DFT results

Formula; Space group; Case; Functional; Remark; Calculated band-gap energy [eV]; measured
PrMn2GeSi; I4mm; -; PBEsol+DMFT; 4f levels left out; 0.00; -
SrRu2Ge2; I4/mmm, tetragonal; -; DFT-HSE06; -; 0.00; -
Ga2Se2Te; I41md, tetragonal; -3% uniaxial strain along [001], other dimensions held; DFT (LDA); doubtful: the result may owe much to the strain of another method's geometry; 1.57; -
Na2PbGeTeSe3; Cm, monoclinic; -; DFT-r2SCAN; -; 1.57; -
Sr2Ru4GaGeAs2; Amm2; -; DFT-HSE06; -; 0.00; -
AlPSe3; C2/m; -; HSE06+D3(BJ); -; 1.46; -
In3AlP4; R3m, rhombohedral; +0.75% shear strain between [11-20] and [0001]; DFT-HSE06; -; 1.91; In3AlP4 (alloy, P63mc): band gap = 2.05 eV (nanostructure, 300 K, cathodoluminescence)
anti-La2O3-type Mg3N2; -; -; LC-ωPBE; -; 8.21; Mg3N2 (anti-bixbyite, Ia-3): band gap = 2.8 eV
YNi2In4; I4/mmm, tetragonal; -; HISS; -; 0.00; -
TiPS; P4/nmm, tetragonal; on the lattice of ZrPS; LDA (VWN); -; 0.00; -
Ga4NP2As; I-42m, tetragonal; +5.4% shear strain between [110] and [001]; vdW-DF-cx; -; 0.53; -
Mo3Pd; Pm-3n, cubic; on the lattice of Nb3Pd; rSCAN; -; 0.00; -